Calculated properties

When TiNbVBi (I4/mmm) is calculated with r2SCAN+SOC, the density of states N(E) averaged over approximately EF ± 0.2 eV is 0.716 states/eV per atom.

We ran LDA on CoPtNiAl3 (P4mm) and found that its volume is 12.1 Å^3/atom.

We ran HSE06 on RbAgH2Cl4 (I222) (fixed RbAgH2Br4 cell) and found that its calculated energy band gap is 4.68 eV.

We ran rev-vdW-DF2 on InAl5As3Bi3 (P3m1) and found that its volume is 28.9 Å^3/atom.

We ran revTPSS on Mg4SnS4Te (R3m) and found that its calculated smallest direct gap is 1.721 eV.

When LiCa2NSe (P4/mmm) is calculated with PBEsol (remark: doubtful), the average high-frequency dielectric constant is 6.815 and the mean long-wavelength refractive index is 2.611.

We ran PBEsol on MoTaNbC3 (P-3m1) and found that its volume is 10.7 Å^3/atom.

When Ta2Pt3 (I4/mmm) is calculated with optB86b-vdW, the density of states N(E) averaged over approximately EF ± 0.2 eV is 0.575 states/eV per atom.

When GeClBr (C2/m) is calculated with HSE06, the calculated energy band gap is 3.31 eV.

When MoPt2Ni (P4/mmm) is calculated with PBEsol, the calculated energy band gap is 0.00 eV.

When MoPd2 (R-3m) is calculated with BEEF-vdW, the volume is 15.7 Å^3/atom.

We ran r2SCAN on W2Ru3Ag3 (Amm2) and found that its volume is 15.4 Å^3/atom.

We ran r2SCAN on copper(I) tetracyanoborate (P-43m) ((111)-plane biaxial strain: +1.2%) and found that its cell length a is 5.397 Å, its ρ is 1.886 g/cc, its mean nearest-neighbour distance is 1.274 Å, its minimum first-shell distance around B is 1.585 Å, its longest center-to-vertex distance in the B coordination polyhedron is 1.587 Å and its out-of-plane strain ε⊥ for the (111) orientation is -1.779 %. Experiment gives unstrained CuBC4N4 (P-43m) a density of 1.849 g/cm³ (from X-ray cell). Experiment gives unstrained CuBC4N4 (P-43m) a = 5.431 Å (X-ray diffraction).

We ran PBEsol on MgPbF6 (Fm-3m) (remark: without LO-TO splitting) and found that its highest Γ-point phonon frequency is 591 cm^-1.

We ran r2SCAN on Zr3C2 (P-3m1) ((11-20)-plane biaxial strain: -0.75%) and found that its lowest optical phonon frequency at Γ (imaginary shown as negative) is 121.1 cm^-1.

We ran r2SCAN+rVV10 on SrMg2BiSb (Cmcm) and found that its calculated energy band gap is 0.50 eV.

We ran HISS+SOC on YRh4CuGa2 (P4/mmm) and found that its calculated energy band gap is 0.00 eV.

We ran LAK on Tl2H2I3Br (Fmm2) and found that its calculated smallest direct gap is 2.707 eV.

We ran HSE06 on germanium diselenide (P3121) and found that its calculated energy band gap is 2.11 eV. Experiment gives GeSe2 (amorphous) an optical gap of 2.24 eV (298 K, approximate).

We ran r2SCAN on NbMo2Al9 (Fmmm) (remark: without LO-TO splitting) and found that its highest Γ-point phonon frequency is 408 cm^-1.

When LaGa6Zn (P4/mmm) is calculated with PET-MAD-S 1.6 (machine-learned potential), the formation enthalpy is -0.38 eV atom⁻¹.

We ran TASK on BaCuSi2P3 (P21/m) and found that its direction-averaged hole mass mh (harmonic mean) is 0.590 m0.

We ran r2SCAN on SrRhZnAl2 (I4mm) and found that its ρ is 5.151 g/cc, its mean nearest-neighbour distance is 2.646 Å, its cell length a is 4.221 Å, its lattice constant c is 11.21 Å and its average nearest-neighbor distance at the 5-coordinate Rh site is 2.501 Å.

When CdHg5Se2Te4 (Cm) (at 3 GPa) is calculated with MACE-MPA-0 (machine-learned potential) (remark: without LO-TO splitting), the highest Γ-point phonon frequency is 161 cm^-1.

When AlBN2 (P3m1) (at 5 GPa) is calculated with r2SCAN, the relative volume change is -1.845 %.

We ran PBEsol on Al5P3As2 (Imm2) (at 2 GPa) and found that its lowest optical phonon frequency at Γ (imaginary shown as negative) is 76.79 cm^-1, its κl,avg (300 K) is 35.66 W/m·K and its directionally averaged lattice thermal conductivity at 300 K without isotope scattering is 35.66 W/m·K.

When KLi2As (R3m) is calculated with r2SCAN, the effective mass of electrons is 0.22 m0.

We ran MACE-MPA-0 (machine-learned potential) on PtTe (R3m) and found that its lowest optical phonon frequency at Γ (imaginary shown as negative) is 59.78 cm^-1.

We ran r2SCAN-L on Ru2PtAg (Pmmm) and found that its density of states N(E) averaged over approximately EF ± 0.2 eV is 1.295 states/eV per atom and its mean Fermi velocity ⟨vF⟩ is 3.024 10⁵ m/s.

We ran HSE06 on cinnabar-type mercury telluride ((11-20)-plane biaxial strain: -2%) and found that its calculated energy band gap is 1.12 eV. Experimentally, unstrained HgTe (phase not stated) has a band gap of 0.0 eV (zero-gap material).

When Pb3SnSe4 (R-3m) is calculated with LDA, the volume is 26.7 Å^3/atom.

When Ba2LaS3 (P-3m1) is calculated with HSE06, the calculated energy band gap is 0.00 eV.